La3Ge2Si2 [C2/m] by r2SCAN => magnetic moment 0.00 μB per atom
Co<sub>4</sub>Ir<sub>3</sub> [Immm] by r2SCAN => shear modulus 113 GPa, tensile modulus 290 GPa
Ba4Sn11OsO16 [P1], (001) surface by r2SCAN => surface energy γ 0.33 J/m^2
ScInS2 [P63/mmc] by r2SCAN => magnetic moment 0.00 μB per atom
AgCrF<sub>4</sub> [P2<sub>1</sub>/c] by r2SCAN+U => mass density 5.08 g/cm³, E<sub>hull</sub> (compound itself excluded from the hull) 13 meV per atom
covellite copper(II) sulfide [P6<sub>3</sub>/mmc], spin polarization neglected by r2SCAN => mean atomic volume 16.8 Å³/atom; vs experimental value: CuS (P63/mmc): volume = 17.01 Å³/atom (diffraction)
Zn<sub>4</sub>Te<sub>3</sub>Se [I-42m] by HSE06 => calculated E<sub>gap</sub> 2.22 eV
SrLaAgS<sub>3</sub> (017) [Pnma] by r2SCAN => surface energy γ 0.71 J/m^2
dihafnium silicide [I4/mcm] by PBEsol => magnetic moment 0.00 μB per atom
BaGa<sub>2</sub>Te<sub>2</sub>Se<sub>2</sub> (001) [Cccm] by r2SCAN+rVV10 => surface energy γ 0.46 J/m^2
K<sub>2</sub>Ag<sub>2</sub>SnSe<sub>4</sub> [P2/c] by HSE06 => calculated min. direct gap 1.79 eV, calculated energy gap including spin-orbit interaction 1.74 eV; vs experimental value: K2Ag2SnSe4 (monoclinic): band gap = 1.8 eV (single crystal)
ScNbSb [I4/mmm] by r2SCAN => formation energy from the elements -0.71 eV atom⁻¹
Sc<sub>2</sub>Hf<sub>3</sub>N<sub>4</sub> [P-3m1] by PBEsol => calculated E<sub>gap</sub> 0.00 eV
Pt2CuIn [P4/mmm] by r2SCAN => formation energy from the elements -0.43 eV atom⁻¹
B2 LuAu (110) by r2SCAN => surface energy γ 1.18 J/m^2
zircon-type lutetium phosphate by r2SCAN+rVV10 => formation energy from the elements -3.32 eV atom⁻¹; vs experimental value: formation enthalpy = -1956 kJ/mol (powder, 298.15 K, oxide-melt solution calorimetry)
Mg<sub>4</sub>Sn<sub>2</sub>N [I4<sub>1</sub>/amd] by r2SCAN => magnetic moment 0.00 μB per atom
caledonite (Pb<sub>5</sub>Cu<sub>2</sub>(CO<sub>3</sub>)(SO<sub>4</sub>)<sub>3</sub>(OH)<sub>6</sub>) by r2SCAN => largest atomic magnetic moment 0.69 μ_B, magnetisation μ<sub>0M</sub> 0.00 T, FM stabilisation energy against the most favourable competing order -6 meV per magnetic atom
Pt<sub>2</sub>InTe<sub>3</sub> [P-3m1] by r2SCAN+rVV10 => surface energy for the energetically favored orientation and termination 0.34 J/m^2
La<sub>3</sub>Pd<sub>3</sub>Al (113) [Cmcm] by r2SCAN => surface energy γ 0.98 J/m^2
AgGaGe2Se6 [Cc], (10-1) surface by r2SCAN+rVV10 => surface energy γ 0.42 J/m^2
Ba<sub>3</sub>ScSb<sub>3</sub> [P2<sub>1</sub>/c] by r2SCAN+rVV10 => calculated min. direct gap 1.31 eV
Pd<sub>8</sub>Sn<sub>2</sub>As [P4/mmm] by LDA => magnetic moment 0.00 μB per atom
CaNb<sub>3</sub>O<sub>6</sub> [Immm] by r2SCAN => surface oxygen vacancy formation energy 5.96 eV
sodium hexafluoroarsenate [R-3] by r2SCAN+rVV10 => mass density 3.46 g/cm³, E<sub>hull</sub> (compound itself excluded from the hull) -187 meV per atom, energy of cohesion 3.81 eV atom⁻¹
B2 PdCu [Pm-3m], (110) surface by r2SCAN (remark: on (110), O next to Cu and Pd, H to Pd) => r2SCAN activation energy for H<sub>2</sub>O dissociation from the gas phase 0.58 eV, H<sub>2</sub>O dissociation barrier relative to the adsorbed molecule at the r2SCAN level 0.93 eV, E<sub>TS</sub> for H<sub>2</sub>O dissociation in r2SCAN 0.58 eV
CuHg<sub>2</sub>BSe<sub>4</sub> [I-4], N interstitial (N<sub>i</sub>) by the study of a defect (r2SCAN, against HSE06's band edges) => defect formation energy at mid-gap under the most favorable growth conditions 4.36 eV, ΔE<sub>f</sub> of the interstitial (E<sub>F</sub> at mid-gap, μ of the pure element) 1.97 eV
Zr<sub>2</sub>Ni<sub>3</sub>Rh<sub>3</sub> [Pmmm] by r2SCAN => shear modulus 101 GPa, tensile modulus 259 GPa
Cd16Zn16Se31S [Imm2] by HSEsol => magnetic moment 0.00 μB per atom
W<sub>9</sub>C<sub>4</sub> [R32] by r2SCAN => bulk modulus B 352 GPa
tetradymite Bi<sub>14</sub>Te<sub>13</sub>S<sub>8</sub> [R-3] by HSE06+D3 => calculated min. direct gap 0.59 eV, calculated energy gap including spin-orbit interaction 0.36 eV, mass density 7.76 g/cm³, E<sub>hull</sub> (compound itself excluded from the hull) 24 meV per atom
Mg<sub>3</sub>MnTe<sub>4</sub> [I-42m] by r2SCAN+rVV10 => mass density 4.03 g/cm³, E<sub>hull</sub> (compound itself excluded from the hull) 14 meV per atom, energy of cohesion 3.27 eV atom⁻¹